InGaS2 (P6_3mc, no. 186)
functional: vdW-DF-cx
hole mass (harmonic mean over directions): 0.278 m_e
shear modulus (Hill average): 19.43 GPa
Young's modulus (Hill average): 48.99 GPa
elastic constant C11: 85.85 GPa
elastic constant C12: 26.91 GPa

monoclinic ZrO2
functional: SevenNet-l3i5 (machine-learned potential)
volume: 12 Å³ per atom
experiment: volume = 11.74 Å³/atom (diffraction)